{"compound": "SrSeO₃", "space_group": "Pnma, #62", "method": "r²SCAN+rVV10", "volume per atom [Å³/atom]": 15, "experimental value": "SrSeO3 (P21/m): volume = 15.29 Å³/atom (295 K, diffraction)"}
{"compound": "MgPr₁₁SrBr₃₅", "space_group": "Pm, #6", "method": "r²SCAN+rVV10", "volume per atom [Å³/atom]": 30}
{"compound": "Zr30In5BBi18", "space_group": "P-31m", "method": "r²SCAN", "volume per atom [Å³/atom]": 23}
{"compound": "NbMgBiO₆", "space_group": "P4̄2₁m, #113", "method": "r²SCAN", "volume per atom [Å³/atom]": 12}
{"compound": "In2GaAlO6", "space_group": "Cm", "method": "r²SCAN", "volume per atom [Å³/atom]": 12}
{"compound": "Mg₂CaB₁₄C₆N₈", "space_group": "P3̄, #147", "method": "r²SCAN", "volume per atom [Å³/atom]": 10}
{"compound": "TcCuAsO₇", "space_group": "P1̄, #2", "method": "r²SCAN+U+rVV10", "volume per atom [Å³/atom]": 12}
{"compound": "VCa₂O₄Cl", "space_group": "Pbcm, #57", "method": "r²SCAN", "volume per atom [Å³/atom]": 15, "experimental value": "volume = 15.56 Å³/atom (diffraction)"}
{"compound": "B2O3", "space_group": "P1", "method": "r²SCAN", "volume per atom [Å³/atom]": 14, "experimental value": "B2O3 (P3121): volume = 9.05 Å³/atom (diffraction)"}
{"compound": "Bi₁₁CmGe₁₂Te₃₆", "space_group": "P321, #150", "method": "r²SCAN+rVV10", "volume per atom [Å³/atom]": 34}
{"compound": "SrBaTeO₅", "space_group": "Pnma, #62", "method": "r²SCAN", "volume per atom [Å³/atom]": 15}
{"compound": "BeF₂", "space_group": "Cmcm, #63", "method": "r²SCAN", "volume per atom [Å³/atom]": 10, "experimental value": "BeF2 (P6222): volume = 12.43 Å³/atom (diffraction)"}
{"compound": "Ni7MnO8", "space_group": "Fm-3m", "method": "r²SCANh", "volume per atom [Å³/atom]": 9}
{"compound": "In₃Sc₈Ca₃Se₈S₈", "space_group": "R3̄m, #166", "method": "r²SCAN+rVV10", "volume per atom [Å³/atom]": 23}
{"compound": "Ir₁₂Th₄Cs₅Si₈B₄", "space_group": "Cmmm, #65", "method": "r²SCAN+rVV10", "volume per atom [Å³/atom]": 26}
{"compound": "NiLa₂BaO₅", "space_group": "P4̄2₁m, #113", "method": "r²SCAN+U+rVV10", "volume per atom [Å³/atom]": 15}
{"compound": "Zr₄Li₂O₃", "space_group": "R3̄m, #166", "method": "r²SCAN", "volume per atom [Å³/atom]": 13}
{"compound": "cubic BAs", "space_group": "F4̄3m, #216", "method": "HSE", "volume per atom [Å³/atom]": 14, "experimental value": "volume = 13.63 Å³/atom (diffraction)"}
{"compound": "Co2Ni2Pt5", "space_group": "P4/mmm", "method": "r²SCAN", "volume per atom [Å³/atom]": 14}
{"compound": "Mn8CoNiPt6", "space_group": "Cmcm", "method": "r²SCAN", "volume per atom [Å³/atom]": 14}
{"compound": "WFe₂MgSr₆O₁₄", "space_group": "C2, #5", "method": "r²SCAN+U", "volume per atom [Å³/atom]": 13}
{"compound": "GaCo₂Ho", "space_group": "Pmma, #51", "method": "r²SCAN", "volume per atom [Å³/atom]": 16}
{"compound": "Pd₆TiHf", "space_group": "P6₃/mmc, #194", "method": "r²SCAN", "volume per atom [Å³/atom]": 15}
{"compound": "ZrCuSiAs-type LaZnAsO", "space_group": "P4/nmm", "method": "r²SCAN", "volume per atom [Å³/atom]": 19}